Simulation summary

Crystal	Space group	Functional	Remark	Result	measured
PbGe11Si2	#160	r2SCAN meta-GGA	-	density 5.345 g/cm³; mean distance to the nearest neighbour 2.457 Å; lattice constant a 4.045 Å; lattice constant c 69.88 Å; mean distance from the Pb site to its 4 nearest neighbours 2.644 Å	-
W2CrMo	#123	r2SCAN meta-GGA	-	density 14.49 g/cm³; mean distance to the nearest neighbour 2.677 Å; lattice constant a 4.368 Å; lattice constant c 3.097 Å; mean distance from the W site to its 8 nearest neighbours 2.677 Å	-
YTaNi2Sn2	#160	r2SCAN meta-GGA	-	density 8.899 g/cm³; mean distance to the nearest neighbour 2.548 Å; lattice constant a 4.316 Å; lattice constant c 21.68 Å; mean distance from the Ta site to its 4 nearest neighbours 2.579 Å	-
Co3Cu	Pmmn	DFT (PBEsol)	-	density 9.402 g/cm³; mean distance to the nearest neighbour 2.457 Å; lattice constant a 4.018 Å; lattice constant b 4.934 Å; lattice constant c 4.282 Å; mean distance from the Co site to its 12 nearest neighbours 2.466 Å	-
TaNbNi4	#164	r2SCAN meta-GGA	-	density 11.13 g/cm³; mean distance to the nearest neighbour 2.485 Å; lattice constant a 4.756 Å; lattice constant c 7.745 Å; mean distance from the Ni site to its 6 nearest neighbours 2.380 Å	-
CS2	#64	HSE06+D3	-	density 1.428 g/cm³; mean distance to the nearest neighbour 1.542 Å; lattice constant a 6.629 Å; lattice constant b 5.551 Å; lattice constant c 9.622 Å; mean distance from the S site to its first shell of neighbours 1.542 Å	density 1.554 g/cm³, a = 6.344, b = 5.524, c = 8.997 Å (single crystal, 143 K, single-crystal X-ray diffraction, on the paper's own axes)
MgGa2SSe3	#1	HSE06 hybrid DFT	-	density 4.133 g/cm³; mean distance to the nearest neighbour 2.370 Å; lattice constant a 5.681 Å; lattice constant b 5.738 Å; lattice constant c 6.659 Å; mean distance from the Mg site to its 4 nearest neighbours 2.553 Å	-
HfSnMgN	#63	r2SCAN+rVV10	-	density 6.720 g/cm³; mean distance to the nearest neighbour 2.316 Å; lattice constant a 3.277 Å; lattice constant b 21.53 Å; lattice constant c 4.701 Å; mean distance from the Mg site to its 2 nearest neighbours 2.793 Å	-
WSSe	#156	r2SCAN+D3(BJ)	-	density 8.486 g/cm³; mean distance to the nearest neighbour 2.462 Å; lattice constant a 3.234 Å; lattice constant c 19.11 Å; mean distance from the W site to its 6 nearest neighbours 2.469 Å	-
Tl2PBi	I-42d	r2SCAN meta-GGA	-	density 7.982 g/cm³; mean distance to the nearest neighbour 2.728 Å; lattice constant a 6.506 Å; lattice constant c 12.75 Å; mean distance from the Tl site to its 4 nearest neighbours 2.808 Å	-
VFe3	I4/mmm	r2SCAN meta-GGA	doubtful	density 7.442 g/cm³; mean distance to the nearest neighbour 2.442 Å; lattice constant a 3.454 Å; lattice constant c 8.173 Å; mean distance from the Fe site to its 12 nearest neighbours 2.598 Å	-
MnPt2	#62	DFT (PBEsol)	-	density 17.23 g/cm³; mean distance to the nearest neighbour 2.673 Å; lattice constant a 5.454 Å; lattice constant b 3.868 Å; lattice constant c 8.137 Å; mean distance from the Pt site to its 12 nearest neighbours 2.728 Å	-
HfWV2C4	#12	r2SCAN meta-GGA	-	density 10.47 g/cm³; mean distance to the nearest neighbour 2.097 Å; lattice constant a 10.05 Å; lattice constant b 3.056 Å; lattice constant c 5.370 Å; β of the conventional cell 100.0 °	-
Ir3CuN	#221	r2SCAN meta-GGA	-	density 16.76 g/cm³; mean distance to the nearest neighbour 2.175 Å; lattice constant a 4.017 Å; mean distance from the Ir site to its 2 nearest neighbours 2.009 Å	-
K2MgBr2Cl2	I4/mmm	HSE06 hybrid DFT	-	density 2.681 g/cm³; mean distance to the nearest neighbour 2.786 Å; lattice constant a 4.980 Å; lattice constant c 16.64 Å; mean distance from the K site to its 9 nearest neighbours 3.452 Å	-
ZnAl2GeO6	#164	rev-vdW-DF2	-	density 4.441 g/cm³; mean distance to the nearest neighbour 1.848 Å; lattice constant a 2.996 Å; lattice constant c 13.85 Å; mean distance from the Al site to its 4 nearest neighbours 1.795 Å	-